crystal; space group; functional; shear modulus [GPa]; Young's modulus [GPa]; Poisson ratio; density [g/cm³]; hydrostatic bulk modulus [GPa]; universal anisotropy index; expt.
tin monoxide (SnO); Pmn2_1; r2SCAN+rVV10; 15.3; 36.9; 0.21; 5.88; 16.8; 4.6; "SnO (P4/nmm): bulk modulus 35 GPa (powder, energy-dispersive X-ray diffraction under pressure); SnO (tetragonal, PbO (red) type, P4/nmm): density 6.4 g/cm³ (X-ray)"